Calculated properties

B4MnYb (P4/mmm, #123) / r²SCAN / E_form: -0.42 eV/atom
InKO5Zn3 (P21/m, #11) / HSE06 / calculated smallest direct gap: 2.66 eV
calcium orthostannate (Ca2SnO4) (Pbam, #55) / DD-r²SCANH with spin-orbit coupling / calculated band gap E_g: 5.74 eV; vs lab value: band gap = 5.05 eV
black orthorhombic cesium lead iodide / r²SCAN+rVV10 / first-stage gravimetric iodine release capacity: 35.2 %
MnO7ReV (R3, #146) / r²SCAN+U / maximum local magnetic moment: 4.05 μB / J_s: 0.00 T / energy of the lowest non-ferromagnetic order relative to the ferromagnetic state: -3 meV per magnetic atom
lithium metaborate (LiBO2) (Pca21, #29) / HSE06 / mean atomic volume: 7.1 Å³ per atom; vs lab value: LiBO2 (P21/c): volume = 9.26 Å³/atom (diffraction)
As2EuMg (P63/mmc, #194) / r²SCAN / mass density: 5.63 g/cc / signed distance to the hull of all other phases (positive above): 168 meV per atom / cohesive energy of the solid: 3.32 eV/atom / density of states at the Fermi energy: 0.12 per eV per atom
B4ReW (P-6m2, #187) / GGA-PBE / mean atomic volume: 9.4 Å³ per atom
KAg2CaTe4 (I4mm) / r²SCAN / mean atomic volume: 29.4 Å³ per atom
Cs6Pb7Tl2 (P1, #1) / r²SCAN / magnetic moment: 0.00 μ_B/atom
barium selenide (BaSe) (Cmcm, #63) / the Wannier-Mott model (on r²SCAN's masses and permittivity) / calculated electron–hole binding energy counted in the optical gap E_opt: 0.10 eV
ordered Sr0.5Ca0.5MnO3 (Pmc21, #26) / r²SCAN+U / E_form: -2.51 eV/atom
FeMn3Sc2 (Cmcm, #63) / r²SCAN / mass density: 5.38 g/cc / signed distance to the hull of all other phases (positive above): 70 meV per atom / cohesive energy of the solid: 3.81 eV/atom / density of states at the Fermi energy: 0.53 per eV per atom
Lu3TaO4N2 (P1) / HSE06 / calculated band gap E_g: 4.66 eV
W2CoB2 (Immm) / r²SCAN / mass density: 14.65 g/cc / signed distance to the hull of all other phases (positive above): -17 meV per atom / cohesive energy of the solid: 7.03 eV/atom / density of states at the Fermi energy: 0.47 per eV per atom
ordered Sr0.5Ca0.5FeO2 (I-42m, #121) / r²SCAN+U+rVV10 / magnetic moment: 0.00 μ_B/atom
ordered Ba0.5Sr0.5PSe3 (P21, #4), gap: HSE06, wavelength: 589, thickness: 500 / r²SCAN+rVV10 / calculated Kane parameter E_p for the transition across the lowest direct bandgap: 0.26 eV
Mn2Sb2Sr (I4/mmm, #139) / r²SCAN+rVV10 / mean atomic volume: 26.0 Å³ per atom
KVBr3 (P63/m) / r²SCAN / maximum local magnetic moment: 2.50 μB / J_s: 0.00 T / energy of the lowest non-ferromagnetic order relative to the ferromagnetic state: -120.4 meV per magnetic atom
Ag3InTe4Tl2 (P42/mcm, #132) / r²SCAN+rVV10 / calculated band gap E_g: 0.00 eV
CaMg4CdN4 (P-3m1) / r²SCAN+rVV10 / mean atomic volume: 12.7 Å³ per atom
Br2CsIn (Amm2, #38) / r²SCAN / E_form: -1.37 eV/atom
rruffite (Ca2Cu(AsO4)2·2H2O) / r²SCAN / spin polarisation of the current along its most favourable direction: 0.0 % / maximum altermagnetic spin splitting: 0.00 eV / average AM spin splitting: 0.000 eV / E(lowest non-altermagnetic order) − E(lowest altermagnetic order): 0.0 meV per magnetic atom
lithium borohydride (LiBH4) (P42/nmc, #137) / a fit to the RPA's screening (on r²SCAN's bands) / inverse range of the dielectric screening: 1.24 Å⁻¹
GeSc6W (Amm2, #38) / r²SCAN / mass density: 4.94 g/cc / signed distance to the hull of all other phases (positive above): 141 meV per atom / cohesive energy of the solid: 4.67 eV/atom / density of states at the Fermi energy: 0.81 per eV per atom
C14 Laves phase Ni2U / r²SCAN / mean atomic volume: 14.2 Å³ per atom; vs lab value: volume = 14.69 Å³/atom (diffraction)
ClRb5S2 (P212121, #19) / HSE06, on r²SCAN+rVV10's cells / HSE06 band gap pressure coefficient: 176 meV per GPa / volume deformation potential a_V of the HSE06 gap: -2.68 eV
LiTl3F6 (R-3m) / r²SCAN / magnetic moment: 0.00 μ_B/atom
LuTiVB6 (P6/mmm) / r²SCAN / G-modulus: 241.7 GPa / tensile modulus: 543 GPa
MgAgSb (Cmcm) / r²SCAN / magnetic moment: 0.00 μ_B/atom
Ta3IrB6 (Pmmn) / GGA-PBE / mean atomic volume: 9.9 Å³ per atom
GaMg3N3 (P2/m, #10) / r²SCAN / magnetic moment: 0.00 μ_B/atom